Q: What does PBEsol give for the barium lead vanadium oxide Ba2PbV6O18 (C222, orthorhombic)?
A: The electron effective mass is 2.87 electron masses.

Task: estimate the PET-MAD-S 1.6 (machine-learned potential) result for NaNCO (R3m, rhombohedral) (P = 5 GPa).
Answer: volume 12.1 Å³ per atom
In experiments on NaNCO (R3m) at ambient pressure, the volume is 13.93 Å³/atom (diffraction).

Task: estimate the r2SCAN-L result for the Hf-Pd-In compound HfPdIn (P63/mmc, hexagonal) (remark: doubtful: it includes the strain energy of another functional's geometry).
Answer: formation energy -0.47 eV per atom

Task: estimate the rev-vdW-DF2 result for HfZrSe2Te2 (C2/m).
Answer: density of states within about 0.2 eV of the Fermi level 0.147 states/eV per atom

Q: What does PBEsol give for the Sc-Co-Ga compound Sc2CoGa (P4/mmm, tetragonal)?
A: The density of states within about 0.4 eV of the Fermi level is 0.551 states/eV per atom, the spin polarisation near the Fermi level is 7.80 %, the highest zone-centre vibration of the computed cell is 278.9 cm⁻¹ and the largest spin moment on one atom is 0.730 μB.

Q: What does r2SCAN+SOC give for the Sc-Hf-Ti compound ScHfTi4 (P-6, hexagonal)?
A: The density of states within about 0.4 eV of the Fermi level is 0.996 states/eV per atom.

Q: What does PBEsol give for Zr4CoNi (I422)?
A: The density of states within about 0.4 eV of the Fermi level is 1.171 states/eV per atom.

Task: estimate the HSE06 result for ordered In0.75Al0.25N (Cm, monoclinic).
Answer: calculated smallest direct gap 1.107 eV